Calculated properties

DFT (r2SCAN) gives orthorhombic perovskite calcium zirconium trioxide a density of 4.62 g/cm³, an energy above competing phases of -20 meV/atom and a cohesive energy of 6.85 eV/atom. In experiments on it, the density is 4.621 g/cm³ (perovskite type, X-ray cell volume). GW (G0W0 from HSE06) gives (NO)2(S2O7) in No. 15 (start: HSE06) a calculated band gap of 5.12 eV. DFT (r2SCAN) predicts that CuInMo3O8 in No. 186 has a volume of 11.5 Å³/atom. DFT (r2SCAN) predicts that Zn4Fe2Al3Ta3N12 in Pc has a density of 6.74 g/cm³, an energy above competing phases of 47 meV/atom and a cohesive energy of 5.34 eV/atom. DFT (PBEsol) gives ZrSn3O8 in No. 18 a shear modulus of 75 GPa and a Young's modulus of 197 GPa. DFT (r2SCAN) predicts that PbGeO3 (lead metagermanate) in No. 148 has a magnetic moment of 0.00 μB/atom. DFT (r2SCAN) predicts that Mg2HfB3 in P-3m1 has a volume of 12.9 Å³/atom. DFT (r2SCAN) predicts that Zr4Pb3CN in No. 186 has a density of 9.08 g/cm³, an energy above competing phases of 71 meV/atom, a cohesive energy of 5.64 eV/atom and a states at Fermi level of 0.43 per eV per atom. hybrid DFT (HSE06) gives BiRhS in P213 a calculated least direct gap of 1.31 eV and a calculated band gap with spin-orbit coupling of 0.76 eV. DFT (r2SCAN) gives La2Au3Al in Pmm2 a formation energy of -0.87 eV/atom. DFT (r2SCAN) predicts that LaAcO2 in No. 166 has a calculated band gap of 0.00 eV. DFT (r2SCAN) predicts that the (10-10) surface of CeB2 in No. 191 has a surface energy of 1.98 J/m2. DFT (r2SCAN) gives Li2AlBS4 in No. 82 a hole self-trapping energy of 0.24 eV and a depth of the self-trapped hole's level of 1.15 eV. r2SCAN+U gives CrTiTaO6 in Cmm2 a volume of 10.7 Å³/atom. DFT (r2SCAN) gives Y3Ni2Si3 in Cmcm a magnetic moment of 0.00 μB/atom. hybrid DFT (HSE06) predicts that Sc2Ga4O9 in No. 165 has a complexity factor of the electrons in HSE06 of 1, an electron mass in HSE06, in the lightest direction of 0.37 mₑ, an electron mass in HSE06, in the heaviest direction of 0.40 mₑ, a least vertical distance from the electrons' band to the next, near its edge, in HSE06 of 1.15 eV, an assured complexity factor of the electrons in HSE06 of 1 and an assured density-of-states mass of the electrons in HSE06 of 0.37 mₑ. DFT (r2SCAN) gives CaLaAgHgO4 in No. 13 a magnetic moment of 0.00 μB/atom. r2SCAN+rVV10 gives Na2Cr2O7 in P-3 a calculated band gap of 1.76 eV. hybrid DFT (HSE06) gives MgGa2O4 (magnesium gallium oxide) in No. 148 a calculated least direct gap of 4.63 eV, a calculated band gap with spin-orbit coupling of 4.63 eV, a density of 4.09 g/cm³ and an energy above competing phases of 23 meV/atom. As measured, MgGa2O4 (inverse spinel, Fd-3m) has a density of 5.33 g/cm³. DFT (r2SCAN) predicts that BaPdPt2 in R-3m has a density of 12.99 g/cm³, an energy above competing phases of -2 meV/atom, a cohesive energy of 5.06 eV/atom and a states at Fermi level of 0.64 per eV per atom. DFT (r2SCAN) predicts that InPS4 in I-4 has a volume of 25.0 Å³/atom. In the lab, InPS4 (I-4) shows a volume of 23.87 Å³/atom (diffraction). r2SCAN+rVV10 gives BaAg8S5 in No. 11 a volume of 20.4 Å³/atom. Measurements on it find a volume of 20.58 Å³/atom (diffraction). DFT (r2SCAN) gives the (12-2) surface of MnRhPdIn in No. 11 a surface energy of 1.43 J/m2. DFT (r2SCAN) gives Mg5Nb4O15 in P-3 a formation energy of -2.96 eV/atom.